Calculated properties

Pt2Li [#227] by CHGNet 0.3.0 (machine-learned potential) → volume 17.2 A^3/atom; vs experiment: volume 18.29 Å³/atom (diffraction)
SnS2 [I-42d] by revPBE → calculated band-gap energy 1.84 eV; vs experiment: SnS2 (2H, P-3m1): band gap 2.2 eV (indirect)
MgCdZn2S4 [Pm] by MACE-MPA-0+D3(BJ) (machine-learned potential) → lowest optical phonon frequency at Γ (imaginary shown as negative) 48.48 cm⁻¹
In2GaAlS6 [Cm] by MACE-MPA-0 (machine-learned potential) (remark: without LO-TO splitting) → maximum zone-center phonon frequency (no LO-TO splitting) 357 cm⁻¹
beta-manganese monoboride, +3% biaxial strain in the (001) plane by DFT (PBEsol) → volume 8.4 A^3/atom; vs experiment: unstrained MnB (Pnma): volume 8.59 Å³/atom (300 K, diffraction)
indium monochloride (InCl) [#63], -1.2% uniaxial strain along [010] by DFT (PBEsol) → strain energy 0.324 meV per atom, uniaxial stress (+ tensile, − compressive) -0.271 GPa
WCdZn2O6 [#44] by DFT (PBEsol) → calculated lowest direct band-gap energy E_dir 1.411 eV
Cu3Co [#47], +3% biaxial strain in the (001) plane by DFT (PBE) → density of states within about 0.2 eV of the Fermi energy 0.920 states/eV per atom, average band velocity magnitude at E_F 2.859 10⁵ m/s, near-E_F spin polarization -65.19 %, largest on-site spin moment 1.535 Bohr magnetons, strain energy 18.59 meV per atom, mean in-plane stress σ_∥ (positive = tensile) 7.811 GPa
beta-trisilicon tetranitride, +1% uniaxial strain along [0001], other dimensions held by PBE0@PBE → calculated lowest direct band-gap energy E_dir 6.534 eV; vs experiment: unstrained Si3N4 (cubic spinel, Fd-3m): band gap 4.8 eV (powder, soft X-ray absorption and emission spectroscopy)
lanthanum scandium oxide (LaScO3) [#156] by DFT (PBEsol) (remark: without LO-TO splitting) → maximum zone-center phonon frequency (no LO-TO splitting) 577 cm⁻¹
zinc-blende Si0.5Ge0.5 by r2SCAN meta-GGA → volume 21.5 A^3/atom
HfSi5C6 [#156] by DFT (PBEsol) (remark: doubtful) → average high-frequency dielectric constant 9.513, zero-frequency electronic refractive index (directional average) 3.084
ordered Cd0.5Zn0.5Te [#115], -1.6% uniaxial strain along [001] by MS2 → directional harmonic mean hole mass ⟨1/m_h*⟩⁻¹ 0.210 m_e, strain energy 0.843 meV per atom, uniaxial stress (+ tensile, − compressive) -0.507 GPa
Co2AgCu [P2/m], +2.25% biaxial strain in the (001) plane by DFT (PBEsol) → volume 12.7 A^3/atom
CsCl-type CuY by DFT (PBE) → crystallographic density D_x 6.002 g cm⁻³, mean nearest-neighbour (NN) spacing 3.015 Å, cell length a 3.481 Å, average nearest-neighbor distance at the 8-coordinate Y site 3.015 Å; vs experiment: a = 3.476 Å (CsCl type, 298 K)
γ-gallium monoselenide [#160], +2% biaxial strain in the (0001) plane by PBE+D3(BJ) → volume 25.1 A^3/atom; vs experiment: unstrained GaSe (P63/mmc): volume 24.13 Å³/atom (diffraction)
Cu [Fm-3m] by DFT (PBEsol) (remark: doubtful) → Hill shear modulus 61.63 GPa, Hill-averaged Young's modulus 165.5 GPa, elastic tensor component C11 217.2 GPa, elastic tensor component C12 154.2 GPa, elastic tensor component C44 96.43 GPa, ν_H 0.343; vs experiment: shear modulus 48 GPa (polycrystal, 293 K), Young's modulus 124 GPa (wire), C11 168.4 GPa (cubic, single crystal, 298 K), C12 121 GPa (fcc, single crystal, 298 K), C44 75.39 GPa (single crystal, 300 K), Poisson's ratio 0.35 (annealed)
ordered Hf0.5Zr0.5I4 [#3] by PET-MAD-S 1.6+D3(BJ) (machine-learned potential) → lowest optical phonon frequency at Γ (imaginary shown as negative) 28.61 cm⁻¹
CdPtBa [#187] by DFT (PBEsol) (remark: doubtful) → c-axis lattice parameter 4.397 Å
ordered GaTe0.5Se0.5 [#160], -1.2% biaxial strain in the (0001) plane by DFT-LDA → calculated lowest direct band-gap energy E_dir 0.450 eV; vs experiment: GaTe0.5Se0.5 (alloy, monoclinic, C2/m): band gap 1.8 eV (nanostructure, photoluminescence)
ordered AlP0.5As0.5 [#156] by PET-OMAD-S (machine-learned potential) (remark: without LO-TO splitting) → maximum zone-center phonon frequency (no LO-TO splitting) 410 cm⁻¹
Sn2ScKO6 [#38] by r2SCAN0 → calculated lowest direct band-gap energy E_dir 5.042 eV
Zn2CdMg3S6 [#156] by PET-OMat-S (machine-learned potential) → formation enthalpy -1.07 eV atom⁻¹
Ge2PBr, isolated sheet, -1.2% biaxial strain in its plane by DFT (PBE) → ionization potential (IP) 5.48 eV